First-principles data

According to HSE06, monoclinic Cd2ZnWO6(010) (P21/c) (d_slab = 5.5 Å) has a calculated Eg^dir of 3.698 eV. At the HSE06 level, the (100) surface of NaAlSe2 (I4/mcm) (15.1 Å film) shows a calculated Eg^dir of 3.284 eV. At the HSE06 level, monoclinic NaAlAsO4F(010) (C2/c) (d_slab = 8.5 Å) shows a calculated Eg^dir of 1.623 eV. According to HSE06, double perovskite NaBa2O6I(110) (d_slab = 5.9 Å) has a calculated Eg^dir of 3.954 eV. According to TASK, tetragonal RbCl2(100) (I4/mmm) (d_slab = 6.7 Å) has a calculated Eg^dir of 2.152 eV. According to HISS, orthorhombic ScIn3GaN5 (Imm2) has a calculated Eg^dir of 2.061 eV and a hole effective mass (harmonic mean over directions) of 0.719 m_0. According to r2SCAN+rVV10, delafossite AgAlO2 (R-3m) has a calculated Eg^dir of 3.340 eV. At the optB88-vdW level, orthorhombic Sr2ZnPAs(100) (Cmc21) (d_slab = 6.3 Å) shows a calculated Eg^dir of 0.216 eV. According to HSE12s, orthorhombic Ag2GeS2Se(100) (Cmc21) (d_slab = 11.8 Å) has a calculated Eg^dir of 2.163 eV. At the HSE06+D3 level, TiCl2 (Fmm2) shows a calculated Eg^dir of 1.632 eV. At the HSE12s level, rhombohedral MgCd4S5 (R3m) shows a calculated Eg^dir of 2.453 eV. According to HSE06, orthorhombic LaCuO3(010) (Ama2) (d_slab = 19.0 Å) has a calculated Eg^dir of 2.312 eV. According to PBEsol, tetragonal Ca4BiTe2Br(100) (I4/mmm) (d_slab = 6.3 Å) has a calculated Eg^dir of 1.409 eV. According to HSE06, rhombohedral KIrS2(11-20) (R3m) (d_slab = 9.2 Å) has a calculated Eg^dir of 1.271 eV. At the HISS level, the (001) surface of NaScGe2O6 (C2/c) (8.0 Å film) shows a calculated Eg^dir of 4.375 eV. At the HSE06@PBE level, a sheet of HfZrSSe3 (Cm) (3 layers) shows a calculated Eg^dir of 1.390 eV. At the HSE06 level, Pb3CdSSe3 (Cm) shows a calculated Eg^dir of 1.401 eV. According to HSE06, cubic PtS2(001) (Fd-3m) (d_slab = 7.5 Å) has a calculated Eg^dir of 0.590 eV. According to HISS, trigonal SrAg2Te2(11-20) (P-3m1) (d_slab = 6.9 Å) has a calculated Eg^dir of 2.244 eV. According to PBEsol, tetragonal Ba2SeTe(110) (P4/mmm) (d_slab = 16.9 Å) has a calculated Eg^dir of 1.599 eV. According to PBEsol, rhombohedral CdZn2S2Se(11-20) (R3m) (d_slab = 9.8 Å) has a calculated Eg^dir of 1.760 eV. According to vdW-DF-cx, orthorhombic Y3Sc2InN6(010) (Cmmm) (d_slab = 21.3 Å) has a calculated Eg^dir of 0.325 eV. Experiment gives bulk CuAlBr4 (P-42c) an optical gap of 4.39 eV (powder, diffuse reflectance onset). At the GAM level, α-CuAlBr4(101) (d_slab = 5.0 Å) shows a calculated Eg^dir of 2.954 eV. At the HSE12s level, monoclinic YWN3(010) (C2/m) (d_slab = 7.1 Å) shows a calculated Eg^dir of 1.894 eV.